First-principles data

* Cu1 In15 P8 Sb8 [C2]: r2SCAN+rVV10 crystal density 5.38 g/cm3, energy above the convex hull of competing phases 61 meV/atom, crystal binding energy relative to isolated atoms 3.16 eV/atom, density of states at the Fermi energy 0.23 per eV per atom
* Ga4 O8 Zr1 [C2/m]: HSE formation energy from the elements -2.31 eV/atom
* La2SiO5 [P21/c]: an estimate of Ce³⁺'s light (r2SCAN+U ΔSCF and a learned potential's force constants) estimated Stokes shift of the Ce³⁺ emission 0.17 eV, est. emission FWHM per band (Ce³⁺ doublet, 300 K) 172 meV
* Cu2 Ge1 Se2 Te1 [Imm2]: r2SCAN+rVV10 Wulff shape elongation 1.04, equilibrium morphology flatness 1.033, dominant facet family's share of the equilibrium crystal shape (ECS) area 26 %, mean specific surface energy of the Wulff polyhedron 0.52 J/m², E_form (5 nm NP) -0.128 eV/atom, sphericity of the Wulff shape 0.95
* Ga3 Pt4 Y2 [Cmce]: r²SCAN modulus of rigidity 42 GPa, Young's modulus 114 GPa
* ordered Cd0.8Zn0.2Te(132) surface [I-4], against: Si: r2SCAN+rVV10 depth of the valence band maximum below the vacuum level in semilocal DFT 5.50 eV, semilocal EA 4.22 eV
* Cd2 Se3 Zn1 [Imm2]: an optimally tuned hybrid (PBE-based) tuned short-range Hartree–Fock exchange fraction 34.1 %, WF spread Ω for the orbital used to tune the hybrid 2.96 Å²
* defect chalcopyrite zinc gallium telluride [I-4]: r2SCAN+rVV10, with faces that a learned potential relaxed and DFT didn't E_form of a 5 nm particle from MLFF-relaxed slabs not re-relaxed in DFT -0.312 eV/atom
* gallium mononitride, vanadium substitutional on gallium: the study of a defect (r2SCAN, against HSE06's band edges) ΔH_f of the defect at E_F = E_VBM + E_g/2 in its most favorable growth limit 1.07 eV
* Bi5 In1 La8 [I-4]: r²SCAN Wulff shape elongation 1.01, equilibrium morphology flatness 1, mean specific surface energy of the Wulff polyhedron 0.77 J/m², E_form (5 nm NP) -0.823 eV/atom, sphericity of the Wulff shape 0.98
* Ge1 N3 Y4 [P63/mmc]: r²SCAN formation energy from the elements -1.64 eV/atom
* F48 In8 Ru1 Sc7 [R-3]: r²SCAN bulk elastic modulus 16 GPa
* Co21Ga2B6 [Fm-3m]: r²SCAN minimum site-exchange energy of two unlike atoms 0.02 eV
* B2 Fe1 Mn1 [Amm2]: r²SCAN site magnetic moment (max.) 2.47 μ_B, saturation magnetization 1.55 T, magnitude of the spin polarisation P at the Fermi energy 19 %, energy change from FM to the most stable non-FM ordering 43 meV per magnetic atom; vs observed: B2 Fe1 Mn1 (alloy, Pnma): saturation moment per atom = 0.6816 μB (magnetometry)
* Hf2 Sb1 Sc1(010) surface [Cmcm]: r²SCAN energy of oxygen adsorption with the regularized-restored SCAN (r²SCAN) functional -1.774 eV
* Y5NiS4 [I4/m]: r²SCAN modulus of rigidity 49 GPa, Young's modulus 123 GPa
* Ba3Sc2Cr2As2O5 [I4/mmm]: r²SCAN formation energy from the elements -2.51 eV/atom
* Ag1 Hf2 [I4/mmm]: GGA-PBEsol theoretical band gap 0.00 eV
* Br8 K2 Sr3 [C2/m]: HSE theoretical band gap 5.66 eV
* La16SnSi23O72 [Cm]: HSE theoretical band gap 5.50 eV
* CoNiSb2 [P-3m1]: r²SCAN (remark: the magnetic order is undecided) site magnetic moment (max.) 0.52 μ_B, saturation magnetization 0.00 T, magnitude of the spin polarisation P at the Fermi energy 0.00 %, energy change from FM to the most stable non-FM ordering -4 meV per magnetic atom
* Pb3 Pd2 Tl1 [Fmm2]: r²SCAN formation energy from the elements -0.20 eV/atom
* monoclinic indium orthoniobate, Va(Nb)^{0}: r²SCAN M_tot(with vacancy) − M_tot(pristine) 1 μ_B
* Ga1 Mg2 N4 P1 [Pmn21]: HSE theoretical E_g (direct) 4.09 eV
* SrV10O15 [Cmce]: r²SCAN theoretical band gap 0.22 eV
* Ba2SiSe4 [P21/m]: r²SCAN electronic dielectric permittivity ε_el (r2SCAN meta-GGA) 5.17
* P1 Ti2(11-21) surface [P-62m]: RPBE (remark: on the second side of (11−21), with the saddle 0.70 eV below the gas) RPBE activation energy for H2O dissociation from the gas phase 0.00 eV
* Ti2Ta3Mo4 [I4/mmm]: DFT-LDA bulk elastic modulus 221 GPa
* wolframite-type ScNbO4 [P2/c]: G0W0 from r2SCAN, before the exciton theoretical G0W0 band gap without excitonic effects 5.48 eV
* O5 Sc2 Sr2 [Pbam]: r²SCAN ε_STH − ε_VBM 1.79 eV, self-trapped hole (STH) binding energy 0.63 eV
* Pt3Au [R-3m], (0001) surface, slab: large: RPBE E_ads(H) from RPBE -0.37 eV, E_ads(S) from RPBE -1.674 eV, difference in energy of adsorption (H minus S) at the GGA-RPBE level 1.30 eV
* InAlBi2 [I-42d]: the RPA on formation and cohesion (on r2SCAN's orbitals) (remark: from fcc In) compound formation energy from RPA total energies -0.02 eV/atom